Crystal & Symmetry & Functional & Site magnetic moment (max.) [μ_B] & Magnetization [T] & Energy change from FM to the most stable non-FM ordering [meV per magnetic atom] & measured \\
\hline
Mn$_5$O$_8$ & #166 & r2SCAN+U & 3.88 & 0.00 & -15 & Mn5O8 (C2/m): ordered moment 3.8 μB (for Mn, give or take 0.2, the largest of three sites, at 9 K, by neutron diffraction, on a powder) \\